crystal, space group, system, theory, remark, result, experiment
Rb₂Br₃ClF₂, #129, -, DFT-r2SCAN, -, mass density 3.47 g/cm³; energy relative to competing phases 8 meV atom⁻¹; cohesion energy 2.57 eV/atom, -
double perovskite barium magnesium rhenium oxide, -, -, DFT-r2SCAN, -, computed electronic band gap 0.00 eV, -
Ba₁₅Be₄O₁₂Te₇, #164, -, DFT-r2SCAN, -, mass density 4.52 g/cm³; energy relative to competing phases 100 meV atom⁻¹; cohesion energy 5.03 eV/atom, -
Ti₂PoS₃, #187, "wavelength: 633, thickness: 10", "r2SCAN, from the optical spectrum", -, plasma frequency of the Drude term 4.63 eV, -
KLi₄Bi₂I, #123, -, r2SCAN+rVV10, -, mean atomic volume 28.4 Å³/atom, -
Li₃Ag₂H₂, #166, -, "r2SCAN, from the optical spectrum", -, plasma frequency of the Drude term 5.69 eV, -
K₂Cd₂Si₂O₇, #162, -, DFT-r2SCAN, -, computed Kane parameter Ep for the transition across the lowest direct bandgap 0.15 eV, -
RbCdVSe₄, #82, -, r2SCAN+rVV10, without LO-TO splitting, highest optical phonon frequency at Γ 365 cm⁻¹, -
RbPb₂Cl₅, #140, -, r2SCAN+rVV10, -, mean atomic volume 27.8 Å³/atom, -
Na₃AgS₂, #72, -, r2SCAN+rVV10, -, mean atomic volume 22.6 Å³/atom, volume = 23.06 Å³/atom (diffraction)
ThNCl (thorium nitride chloride), #129, temperature: 300, Boltzmann equation in r2SCAN, -, mean κ_lat at room temperature obtained by solving the phonon Boltzmann equation with r2SCAN force constants 7.98 W/m-K, -
Rb₂Ba₄O, #21, -, r2SCAN+rVV10, -, largest atomic magnetic moment 0.02 μB; saturation magnetisation μ_0M_s 0.02 T; absolute spin polarisation at the Fermi level 7 %, -
K₂Li₂SiSe₄, #72, -, DFT-HSE06, -, computed minimum direct band gap 3.61 eV, -
NaThS₂, #166, -, r2SCAN+rVV10, -, magnetic moment 0.00 μB/atom, -
NaAlSiO4, P1, -, r2SCAN+rVV10, -, magnetic moment 0.00 μB/atom, -
Ru₃B₄, #194, -, "phonons alone in r2SCAN, at 300 K", -, r2SCAN electron mean free path at room temperature 21.9 nm, -
rock-salt lead(II) telluride, #225, -, r2SCAN+rVV10, without LO-TO splitting, highest optical phonon frequency at Γ 35 cm⁻¹, "highest zone-centre phonon = 31.46 cm⁻¹ (rocksalt, 296 K, inelastic neutron scattering)"
AgScF₄, #14, -, r2SCAN+rVV10, -, mean atomic volume 13.8 Å³/atom, -
CsTaCl₆ (cesium hexachlorotantalate(V)), #148, -, G₀W₀@r2SCAN (with r2SCAN's spin-orbit coupling added), -, smallest direct bandgap in single-shot GW (G₀W₀) with spin–orbit effects 5.18 eV; computed minimum direct gap minus fundamental gap from G0W0 with spin-orbit coupling 0.06 eV, -
EuNbN₂, #166, -, DFT-r2SCAN, -, bulk modulus B0 208 GPa, -
RhIrAs, #216, -, "a learned potential, quasi-harmonic to first order, on a structure that the potential relaxed and DFT didn't", -, axial thermal expansivity (1/c)(dc/dT) at room temperature from an ML potential 7.4 ppm/°C, -
tetragonal barium acetylide, #139, -, DFT-HSE06, -, computed minimum direct band gap 3.48 eV; mass density 3.88 g/cm³; energy relative to competing phases 106 meV atom⁻¹, "density = 3.895 g/cm³ (tetragonal, X-ray)"
K₂PdC₂, #164, -, DFT-r2SCAN, -, formation energy from the elements -0.06 eV/atom, -
ThRe2Ge2, I4/mmm, -, DFT-r2SCAN, -, mean atomic volume 18.7 Å³/atom, -